Calculated properties

| Formula | Symmetry | Case | Functional | Formation energy [eV per atom] | measured |
|---|---|---|---|---|---|
| CuVO₃ | C2/c | - | r2SCAN+rVV10 | -1.9 | - |
| Cs2K4Zn2O5 | P42/mnm | no spin | r2SCAN+rVV10 | -1.5 | - |
| β-divanadium pentoxide | - | - | r2SCAN+rVV10 | -2.5 | V2O5 (Pmmn): formation enthalpy -1556 kJ/mol (298 K) |
| perovskite PrVO₃ | - | - | r²SCAN | -3.2 | - |
| Zr₃Tc₂Zn | P4/mmm | - | r²SCAN | -0.4 | - |
| AgGaAl₄S₈ | P-42m | - | r²SCAN | -1.1 | - |
| Cu2MnSiSe4 | Pmn21 | - | r²SCAN | -0.5 | - |
| Cu₆Sn₅ | C2/c | - | r²SCAN | 0.0 | formation enthalpy -77.4 kJ/mol (η', 298 K) |
| Mn₅Ir | Cmmm | - | r²SCAN | -0.2 | - |
| CeMn2Si2C | P4/mmm | - | r²SCAN | -0.5 | - |
| Ni₃Zn | I4/mmm | - | r²SCAN | -0.1 | - |
| Li₂AgBi | F-43m | - | r2SCAN+rVV10 | -0.4 | - |
| Y3GaN2 | P63/mmc | - | r²SCAN | -1.4 | - |
| YFe₂Si₂ | I4/mmm | spin-restricted | r²SCAN | -0.5 | - |
| MgHgSi₂P₄ | I-4 | - | r²SCAN | -0.3 | - |
| Sr₂OTe | P4/nmm | - | r²SCAN | -2.5 | - |
| ordered ZnSe₀.₂S₀.₈ | P3m1 | - | r²SCAN | -0.9 | - |
| C₁₄H₇O₃N₂Cl₂F | P-1 | - | r2SCAN+D4 | -0.2 | - |
| Sr₂Ta₅O₉ | P4/mmm | - | r²SCAN | -2.8 | - |
| U₃Co₂Ge₇ | Cmmm | - | r²SCAN | -0.4 | - |
| Ba₂Ag₂O₅ | Pna2₁ | - | r2SCAN+U+rVV10 | -1.5 | - |
| double perovskite barium yttrium ruthenium oxide | - | - | r²SCAN | -2.8 | - |
| UCo₅ | R-3m | spin-restricted | r²SCAN | 0.2 | - |
| β-Y₅Mg₂₄ | - | - | r²SCAN | -0.1 | formation enthalpy -217 kJ/mol (by calorimetry) |